r²SCAN+rVV10 run on LiCuTe (F-43m, No. 216) finished: density = 5.57 g/cm³, energy above competing phases = 84 meV/atom, cohesive energy = 3.29 eV/atom
DFT-r2SCAN run on BaRh4Al4 (P4/mmm, No. 123) finished: surface energy of the lowest termination of the easiest face = 0.13 J/m², work function of the lowest termination of the easiest face = 2.39 eV
r²SCAN+U run on VO (Cmcm, No. 63) finished: volume = 10.0 Å³ per atom [measured: VO (Fm-3m): volume 8.74 Å³/atom (diffraction)]
DFT-r2SCAN run on Ni9Zn2Ga6Al (P1) finished: calculated band gap = 0.00 eV
r²SCAN+rVV10 run on PbGe4O10 (Pnnm, No. 58) finished: bulk modulus = 224 GPa
DFT-r2SCAN run on Ti4AlPbC2 (P63/mmc, No. 194) finished: net moment = 0.00 μB per atom
r²SCAN+rVV10 run on Sr8O7 (Fm-3m, No. 225) finished: density = 4.82 g/cm³, energy above competing phases = 64 meV/atom, cohesive energy = 5.14 eV/atom
DFT-r2SCAN run on CoRh3 (P63/mmc, No. 194) finished: density = 11.54 g/cm³, energy above competing phases = 17 meV/atom, cohesive energy = 5.24 eV/atom, states at Fermi level = 0.78 per eV per atom
DFT-r2SCAN run on Ti2ReBe (P4/mmm) finished: bulk modulus = 163 GPa
DFT-r2SCAN run on Ti16NiPt16Ge16 (I-43m) finished: calculated band gap = 0.57 eV
r²SCAN+rVV10 run on VGe2 (P6222, No. 180) finished: calculated band gap = 0.00 eV
DFT-r2SCAN run on Cd2TiO4 (Pnma, No. 62) finished: calculated band gap = 2.72 eV
DFT-HSE06 run on CsMg4Ga5Te12 (P1) finished: calculated least direct gap = 2.21 eV, calculated band gap with spin-orbit coupling = 1.93 eV
DFT-r2SCAN run on CsCa3Ir(100) surface (P21/c, No. 14) finished: surface energy = 0.09 J/m²
r²SCAN with independent particles and HSE06's gap run on LiCuP2N4 (I-4, No. 82), gap: HSE06, wavelength: 589, thickness: 500 finished: spread of the onset of absorption between polarisations = 0.09 eV, absorption coefficient at 589 nm = 0.00 per μm, limiting solar efficiency of a film 500 nm thick = 0.0 %, electronic permittivity by independent particles = 4.58, Abbe number = 35.1
DFT-HSE06 run on LiLa5Si4ON10 (P1, No. 1) finished: calculated band gap = 3.41 eV
DFT-r2SCAN run on TaAu12 (Im-3) finished: volume = 18.1 Å³ per atom
DFT-PBEsol run on WPt (P2/m) finished: density = 20.69 g/cm³, energy above competing phases = 122 meV/atom, states at Fermi level = 0.64 per eV per atom
r²SCAN+rVV10 run on PmCd2F7(20-21) surface (P63/mmc, No. 194) finished: surface energy = 0.78 J/m²
r²SCAN+rVV10 run on monoclinic VTe2(20-1) surface (C2/m, No. 12) finished: surface energy = 0.23 J/m²
DFT-r2SCAN run on CuZn6Be8InS16 (R3m) finished: volume = 17.2 Å³ per atom
DFT-r2SCAN run on Co18Ni14IrCu7 (R3m), (0001) surface finished: adsorption energy of whole CH4 in r2SCAN = -0.09 eV
r²SCAN+rVV10 run on Ag3VS4 (I-42m, No. 121), elements: metals finished: energy of the cheapest swap of two unlike atoms = 2.69 eV
DFT-r2SCAN run on K3Sr2Ca2Bi3F20 (Cmm2, No. 35) finished: energy of formation = -3.34 eV per atom
DFT-r2SCAN run on Ag8MgAl7O16 (R-3m, No. 166) finished: calculated band gap = 0.00 eV
DFT-PBEsol run on Sc2C(01-13) surface (P-3m1, No. 164) finished: work function = 3.25 eV
r²SCAN+rVV10 run on Ca2YAgAsBr5 (R-3m, No. 166) finished: volume = 29.5 Å³ per atom
DFT-r2SCAN run on Ir5Sn4I2 (P-3m1, No. 164) finished: volume = 22.8 Å³ per atom
DFT-r2SCAN run on Ti7Nb2N9 (Fm-3m, No. 225) finished: net moment = 0.00 μB per atom
DFT-HSE06 run on Y2Zr2O7 (Ama2, No. 40) finished: electronic permittivity = 4.10, lowest optical vibration at Γ = 72 cm⁻¹, highest vibration at Γ, with the longitudinal shift = 804 cm⁻¹
DFT-r2SCAN run on Li15Hf8N16 (P3m1, No. 156) finished: volume = 10.1 Å³ per atom
DFT-r2SCAN run on Zr4MoC5 (I4/m, No. 87), Cu at infinite dilution finished: heat of solution of Cu = 1.64 eV, heat of solution of Cu at saturation = 1.64 eV, change of volume by one atom of Cu = 8.1 Å³, excess of the heat at saturation over that from the element = 0.00 eV